First-principles data

When monoclinic sodium antimony disulfide is calculated with G0W0 with the Wannier-Mott model (from r2SCAN) (remark: with the binding by the Wannier-Mott model), the calculated Eg^opt (G0W0+BSE) is 1.75 eV. In experiments on it, the band gap is 1.73 eV (monoclinic, powder, 300 K, UV-Vis diffuse reflectance).
When KBa2AgO4 (I4/mmm) is calculated with G0W0 with the Bethe-Salpeter equation (from r2SCAN), the calculated Eg^opt (G0W0+BSE) is 2.46 eV, the lowest direct exciton energy (G0W0+BSE) is 2.46 eV and the first singlet exciton binding energy using G0W0 levels is 1.29 eV.